First-principles data

Q: What does PBEsol give for rhombohedral SnLiAs (R-3m, rhombohedral)?
A: The computed highest occupied to lowest unoccupied eigenvalue gap is 0.000 eV.

Q: What does BEEF-vdW give for a (100) slab of tetragonal La2NBi (P4/nmm, tetragonal) (11.9 Å film)?
A: The average DOS within approximately ±0.2 eV of the Fermi level is 0.166 states/eV per atom.

Q: What does r2SCAN give for a neutral As vacancy (V_As) (site 1 of 3) in tetragonal AuCu3La2As4 (P-4m2, tetragonal) (40-atom cell, from the pure elements)?
A: The E_form is 0.49 eV.

Q: What does r2SCAN give for tetragonal ordered Y2NiAl0.25Ga0.75 (I4/mmm, tetragonal)?
A: The cell volume per atom is 21.1 Å³/atom.

Task: estimate the LDA result for P incorporated on the As sublattice (P_As) in a sheet of tin arsenide (1 in 18).
Answer: computed width of the largest electronic gap close to E_F 1.428 eV and computed highest occupied to lowest unoccupied eigenvalue gap 1.428 eV

Q: What does HSE06 give for a (110) slab of tetragonal CoSc2Mg2 (I4/mmm, tetragonal) (8.8 Å film)?
A: The spin polarization around the Fermi energy is 18.51 % and the largest on-site spin moment is 1.676 μB.

In experiments on SnSSe (alloy, P-3m1), the band gap is 1.59 eV (nanostructure, diffuse reflectance).
Task: estimate the DSH result for rhombohedral SnSSe (R3m, rhombohedral).
Answer: computed width of the largest electronic gap close to E_F 1.663 eV and computed highest occupied to lowest unoccupied eigenvalue gap 1.663 eV

Q: What does r2SCAN give for Ta substituting for Ir in NbIr3 (Pm-3m) (1 in 24)?
A: The average DOS within approximately ±0.4 eV of the Fermi level is 0.428 states/eV per atom.